Simulation summary

Crystal & Space group & Case & experimental value & Theory & Remark & Result \\
\hline
MnTc3O8 & #21 & - & - & r²SCAN & - & mean atomic volume 11.9 Å3/atom \\
4H-Ge & #194 & - & - & r²SCAN & - & calculated E_g^dir 0.27 eV \\
Co2GeO5 & #12 & - & - & r2SCAN+U & - & mean atomic volume 9.7 Å3/atom \\
ScSi3 & #74 & - & - & r²SCAN & - & net magnetic moment μ 0.00 μB per atom \\
Zn4HfN4 & #1 & - & - & r²SCAN & - & net magnetic moment μ 0.00 μB per atom \\
ScAl2Mo3O9 & P-3 & - & - & r2SCAN+U & - & net magnetic moment μ 0.00 μB per atom \\
NaMgAlIrO6 & #149 & - & - & r2SCAN+rVV10 & - & E_form -1.94 eV per atom \\
La2Sc4O9 & #12 & - & - & r²SCAN & - & mean atomic volume 12.9 Å3/atom \\
Mg7B & P-3m1 & - & - & r²SCAN & - & ρ 1.88 g cm⁻³; formation energy ΔE_cp relative to the most competing phases 7 meV per atom; cohesive energy of the solid 2.30 eV per atom; Fermi-level density of states 0.32 per eV per atom \\
MgF2 & Cmcm & - & - & r²SCAN & - & net magnetic moment μ 0.00 μB per atom \\
BiIn3Te6 & #14 & - & - & r2SCAN+rVV10 & - & net magnetic moment μ 0.00 μB per atom \\
CaCuZnMnSe4 & #6 & - & - & r²SCAN & - & mean atomic volume 23.4 Å3/atom \\
L10 CoNi & P4/mmm & - & - & r²SCAN & - & ρ 9.19 g cm⁻³; formation energy ΔE_cp relative to the most competing phases 12 meV per atom; cohesive energy of the solid 4.70 eV per atom; Fermi-level density of states 0.62 per eV per atom \\
Ca7LaCo8N8 & #119 & - & - & r²SCAN & - & net magnetic moment μ 0.00 μB per atom \\
Ba2Sb2Te5 & P21/c & (101) surface & - & r²SCAN & - & ionization potential 4.55 eV \\
LiNbO3-type FeGaO3 & #161 & - & FeGaO3 (phase not stated): density 5.53 g/cm³ (Ga(2-x)Fe(x)O3 with x about 1, orthorhombic) & r2SCAN+U & - & ρ 5.81 g cm⁻³ \\
Mn2Co4Ga & #194 & - & - & r²SCAN & - & net magnetic moment μ 1.82 μB per atom \\
AgSbS2 & #166 & - & AgSbS2 (miargyrite, monoclinic, Cc): band gap 1.72 eV (powder, diffuse reflectance spectroscopy) & HSE06 & - & calculated electronic band gap 0.62 eV \\
SbO(BF4) & #4 & - & - & r2SCAN+rVV10 & - & shear modulus 4 GPa; E 10 GPa \\
Mo3Mn & #123 & - & - & r²SCAN & - & net magnetic moment μ 0.43 μB per atom \\
NaAlVO4F & C2/c & - & - & r2SCAN+rVV10 & - & mean atomic volume 11.3 Å3/atom \\
Fe4Mo2O9 & P-1 & - & - & r2SCAN+U & - & bulk elastic modulus 210 GPa \\
VTcO4 & #109 & - & - & r2SCAN+U & - & shear modulus 114 GPa; E 298 GPa \\
GdIn3O6 & P212121 & - & - & r²SCAN & the magnetic order is undecided & largest atomic magnetic moment 6.87 μB; saturation magnetization 0.00 T; energy by which FM order is favored over the best competing order 0.0 meV per magnetic atom \\
CuO & #15 & - & - & r2SCAN+U & - & energy of the lowest non-altermagnetic order relative to the lowest altermagnetic order 4.4 meV per magnetic atom; average altermagnetic (AM) splitting of opposite-spin bands 0.077 eV; maximum altermagnetic splitting ΔE_max 0.43 eV \\
Ca2As2O7 & #74 & - & - & TASK & - & TASK-calculated energy separation between the lowest direct gap and the fundamental gap 0.32 eV \\
RhSbTeO6 & P21 & - & - & r2SCAN+rVV10 & - & largest atomic magnetic moment 0.18 μB; saturation magnetization 0.00 T; absolute value of the spin polarization at E_F 0.00 %; energy by which FM order is favored over the best competing order -4 meV per magnetic atom \\
TiGeMoO6 & C2/m & - & - & r2SCAN+U & - & E_form -2.23 eV per atom \\
ZnAl2Si2 & #51 & - & - & r²SCAN & - & ρ 3.36 g cm⁻³; formation energy ΔE_cp relative to the most competing phases 34 meV per atom; cohesive energy of the solid 3.56 eV per atom; Fermi-level density of states 0.21 per eV per atom \\
Mn2IrO6 & #58 & - & - & r2SCAN+U & - & calculated electronic band gap 0.00 eV \\
Hg3Sb2Se3 & #160 & - & - & r2SCAN+D4 & - & E_form -0.11 eV per atom \\
Ni3AuH & #221 & - & - & r²SCAN & - & bulk elastic modulus 193 GPa \\